tetragonal bismuth oxybromide; HSEsol; volume: 20.9 Å³/atom; vs expt.: volume = 20.64 Å³/atom (diffraction)
orthorhombic dicobalt carbide [#58]; r2SCAN; volume: 8.9 Å³/atom; vs expt.: volume = 9.38 Å³/atom (diffraction)
pyrite-type silicon diphosphide; PET-OMat-S (machine-learned potential); volume: 15.7 Å³/atom; vs expt.: volume = 15.36 Å³/atom (diffraction)
tetragonal Al1 Mg1 N1 S1 [#123]; LDA; volume: 12.3 Å³/atom
trigonal Ba1 Ga1 O1 P1 [#156]; MACE-MPA-0 (machine-learned potential); volume: 21.9 Å³/atom
IrNi4 [I4/m]; N12; volume: 11.2 Å³/atom
cubic Au4 Mg1 Y1 [#216]; PBEsol; volume: 19.5 Å³/atom
tetragonal Co1 Ni1 Zr4 [#97]; mBEEF; volume: 17.9 Å³/atom